{"compound": "h-boron nitride", "space_group": "P63/mmc, #194", "method": "rev-vdW-DF2", "a-axis lattice constant [Å]": 2.510, "c [Å]": 6.547, "mass density [g/cm^3]": 2.307, "mean distance to the closest neighbouring atom [Å]": 1.449, "measured": "a = 2.5, c = 6.66 Å (hexagonal (h-BN)), density 2.25 g/cm³ (graphite-like, crystal specific gravity)"}
{"compound": "Cd2AsPTe6", "space_group": "Cm, #8", "system": "-1.5% [010] uniaxial strain", "method": "PBE+D3(BJ)", "a-axis lattice constant [Å]": 7.047, "b-axis lattice constant [Å]": 11.97, "c [Å]": 7.537, "mass density [g/cm^3]": 6.013, "mean distance to the closest neighbouring atom [Å]": 2.592, "minimum distance from Te to its nearest neighbors [Å]": 2.456}
{"compound": "wurtzite copper monochloride", "space_group": "P63mc, #186", "system": "+1% [1-100] uniaxial strain", "method": "DFT-PBE", "a-axis lattice constant [Å]": 3.854, "c [Å]": 6.324, "mass density [g/cm^3]": 4.073, "mean distance to the closest neighbouring atom [Å]": 2.345, "minimum distance from Cu to its nearest neighbors [Å]": 2.345, "maximum first-shell Cu–neighbour separation r_max [Å]": 2.364, "measured": "unstrained CuCl (P63mc): a = 3.91, c = 6.42 Å (high-temperature form, above 412 C); unstrained CuCl (nantokite, F-43m): density 4.134 g/cm³ (X-ray density)"}
{"compound": "LiPt4Au2Cd", "space_group": "Pmmm", "system": "+1.2% biaxial strain in the (001) plane", "method": "DFT (LDA)", "a-axis lattice constant [Å]": 2.807, "b-axis lattice constant [Å]": 5.576, "c [Å]": 7.894, "mass density [g/cm^3]": 17.39, "mean distance to the closest neighbouring atom [Å]": 2.744, "minimum distance from Pt to its nearest neighbors [Å]": 2.715}
{"compound": "lead ruthenium arsenide (PbRuAs2)", "space_group": "R3m, #160", "system": "pressurized to 4 GPa", "method": "DFT-PBEsol", "a-axis lattice constant [Å]": 4.030, "c [Å]": 20.13, "mass density [g/cm^3]": 8.062, "mean distance to the closest neighbouring atom [Å]": 2.425, "first-shell ⟨d⟩ at the As site [Å]": 2.332}
{"compound": "AlB3N4", "space_group": "Imm2", "system": "at 4.5 GPa", "method": "PBE+D3(BJ)", "a-axis lattice constant [Å]": 2.626, "b-axis lattice constant [Å]": 11.64, "c [Å]": 4.691, "mass density [g/cm^3]": 2.673, "mean distance to the closest neighbouring atom [Å]": 1.494, "minimum distance from Al to its nearest neighbors [Å]": 1.655}
{"compound": "CdZnSSe", "space_group": "P3m1", "system": "at 6 GPa", "method": "DFT-PBEsol", "a-axis lattice constant [Å]": 3.881, "c [Å]": 6.596, "mass density [g/cm^3]": 5.575, "mean distance to the closest neighbouring atom [Å]": 2.366, "minimum distance from Cd to its nearest neighbors [Å]": 2.435, "maximum first-shell Cd–neighbour separation r_max [Å]": 2.522}
{"compound": "calcio-olivine (calcium orthosilicate)", "method": "DFT-r2SCAN", "a-axis lattice constant [Å]": 11.24, "b-axis lattice constant [Å]": 6.761, "c [Å]": 5.087, "mass density [g/cm^3]": 2.958, "mean distance to the closest neighbouring atom [Å]": 1.831, "minimum distance from Si to its nearest neighbors [Å]": 1.628, "measured": "a = 11.214, b = 6.758, c = 5.076 Å (gamma orthorhombic, powder, Pnma setting, X-ray diffraction, on the paper's own axes), density 2.97 g/cm³ (γ (shannonite))"}
{"compound": "titanium vanadium oxide (Ti3VO8)", "space_group": "Cm, #8", "system": "biaxially strained by -0.5% in the (001) plane", "method": "DFT-PBE", "a-axis lattice constant [Å]": 10.36, "b-axis lattice constant [Å]": 3.799, "c [Å]": 7.549, "mass density [g/cm^3]": 3.874, "mean distance to the closest neighbouring atom [Å]": 1.888, "minimum distance from Ti to its nearest neighbors [Å]": 1.858}
{"compound": "Ag6AsPS6", "space_group": "R3", "system": "-1.2% uniaxial strain along [0001]", "method": "DFT-r2SCAN", "a-axis lattice constant [Å]": 10.64, "c [Å]": 9.137, "mass density [g/cm^3]": 5.254, "mean distance to the closest neighbouring atom [Å]": 2.308, "minimum distance from As to its nearest neighbors [Å]": 2.284, "maximum first-shell As–neighbour separation r_max [Å]": 2.284}
{"compound": "hafnium zirconium tantalum nitride (Hf2Zr3TaN6)", "space_group": "P3m1, #156", "system": "biaxially strained by -1.5% in the (0001) plane", "method": "DFT-r2SCAN", "a-axis lattice constant [Å]": 3.080, "c [Å]": 16.59, "mass density [g/cm^3]": 10.92, "mean distance to the closest neighbouring atom [Å]": 2.234, "minimum distance from N to its nearest neighbors [Å]": 2.211, "maximum first-shell N–neighbour separation r_max [Å]": 2.311}
{"compound": "strontium erbium cobalt oxide (Sr4Er2Co6O13)", "space_group": "Fmmm, #69", "method": "PBE+U", "a-axis lattice constant [Å]": 7.661, "b-axis lattice constant [Å]": 8.045, "c [Å]": 22.29}
{"compound": "PdWS3Se", "space_group": "P3m1, #156", "system": "pressurized to 3 GPa", "method": "rev-vdW-DF2", "a-axis lattice constant [Å]": 3.348, "c [Å]": 11.11, "mass density [g/cm^3]": 7.166, "mean distance to the closest neighbouring atom [Å]": 2.422}
{"compound": "chalcopyrite CuGaSe2", "space_group": "I-42d", "system": "at 6 GPa", "method": "DFT-PBEsol", "a-axis lattice constant [Å]": 5.461, "c [Å]": 10.86, "mass density [g/cm^3]": 5.974, "mean distance to the closest neighbouring atom [Å]": 2.345, "minimum distance from Ga to its nearest neighbors [Å]": 2.392, "maximum first-shell Ga–neighbour separation r_max [Å]": 2.392, "measured": "CuGaSe2 (chalcopyrite, I-42d) at ambient pressure: density 5.56 g/cm³; CuGaSe2 (I-42d) at ambient pressure: a = 5.619, c = 11.026 Å (293 K, X-ray diffraction)"}
{"compound": "intermetallic Ti3W3Ir2", "space_group": "Pmm2, #25", "system": "biaxially strained by +2.4% in the (001) plane", "method": "DFT-r2SCAN", "a-axis lattice constant [Å]": 5.055, "b-axis lattice constant [Å]": 5.162, "c [Å]": 4.907, "mass density [g/cm^3]": 14.00, "mean distance to the closest neighbouring atom [Å]": 2.565, "minimum distance from Ti to its nearest neighbors [Å]": 2.435}
{"compound": "MgCdZn2S4", "space_group": "Pm", "system": "+3% biaxial strain in the (001) plane", "method": "DFT-PBE", "a-axis lattice constant [Å]": 5.781, "b-axis lattice constant [Å]": 4.087, "c [Å]": 7.815, "mass density [g/cm^3]": 3.559, "mean distance to the closest neighbouring atom [Å]": 2.411, "minimum distance from Cd to its nearest neighbors [Å]": 2.571}
{"compound": "aurous iodide", "space_group": "P42/ncm, #138", "method": "r²SCAN+D3(BJ)", "a-axis lattice constant [Å]": 4.301, "mass density [g/cm^3]": 8.309, "measured": "a = 4.355, c = 13.709 Å (295 K, synchrotron powder XRD), density 8.25 g/cm³ (tetragonal)"}
{"compound": "PbSn4Te5", "space_group": "I4/mmm", "method": "DFT-r2SCAN", "a-axis lattice constant [Å]": 4.533, "c [Å]": 32.02, "mass density [g/cm^3]": 6.663, "mean distance to the closest neighbouring atom [Å]": 3.176, "minimum distance from Te to its nearest neighbors [Å]": 3.161, "maximum first-shell Te–neighbour separation r_max [Å]": 3.257}
{"compound": "K2ClBr", "space_group": "R-3m, #166", "system": "biaxially strained by -3% in the (0001) plane", "method": "DFT-PBEsol", "a-axis lattice constant [Å]": 4.368, "c [Å]": 22.82, "mass density [g/cm^3]": 2.556, "mean distance to the closest neighbouring atom [Å]": 3.133, "minimum distance from K to its nearest neighbors [Å]": 3.106, "maximum first-shell K–neighbour separation r_max [Å]": 3.213}
{"compound": "Ge2SbGaTe5", "space_group": "P3m1", "system": "-1.6% biaxial strain in the (0001) plane", "method": "rev-vdW-DF2", "a-axis lattice constant [Å]": 4.128, "c [Å]": 17.06, "mass density [g/cm^3]": 6.430, "mean distance to the closest neighbouring atom [Å]": 2.911, "minimum distance from Te to its nearest neighbors [Å]": 2.761, "maximum first-shell Te–neighbour separation r_max [Å]": 3.170}
{"compound": "eta2-AlCu", "space_group": "C2/m", "system": "+2.4% biaxial strain in the (100) plane", "method": "DFT-PBE", "a-axis lattice constant [Å]": 12.10, "b-axis lattice constant [Å]": 4.200, "c [Å]": 7.093, "mass density [g/cm^3]": 5.147, "mean distance to the closest neighbouring atom [Å]": 2.491, "minimum distance from Al to its nearest neighbors [Å]": 2.395, "measured": "unstrained AlCu (η, C2/m): density 5.31 g/cm³"}
{"compound": "Hf2ZrGeO8", "space_group": "Pmm2, #25", "method": "DFT-PBE", "a-axis lattice constant [Å]": 3.532, "b-axis lattice constant [Å]": 3.560, "c [Å]": 10.68, "mass density [g/cm^3]": 8.023, "mean distance to the closest neighbouring atom [Å]": 2.020}
{"compound": "alpha-pentatantalum trisilicide", "system": "biaxially strained by -0.5% in the (001) plane", "method": "DFT (LDA)", "a-axis lattice constant [Å]": 6.445, "c [Å]": 11.80, "mass density [g/cm^3]": 13.40, "mean distance to the closest neighbouring atom [Å]": 2.534, "minimum distance from Si to its nearest neighbors [Å]": 2.375, "maximum first-shell Si–neighbour separation r_max [Å]": 2.951, "measured": "unstrained Ta5Si3 (I4/mcm): density 13.06 g/cm³ (X-ray); unstrained Ta5Si3 (α, Cr5B3 type, I4/mcm): a = 6.516, c = 11.873 Å"}
{"compound": "intermetallic NiFe", "space_group": "Pmmn, #59", "system": "biaxially strained by +1% in the (001) plane", "method": "DFT-PBEsol", "a-axis lattice constant [Å]": 2.529, "b-axis lattice constant [Å]": 3.436, "c [Å]": 5.031, "mass density [g/cm^3]": 8.699, "mean distance to the closest neighbouring atom [Å]": 2.446, "minimum distance from Fe to its nearest neighbors [Å]": 2.446, "measured": "unstrained NiFe (tetrataenite, P4/mmm): density 8.28 g/cm³"}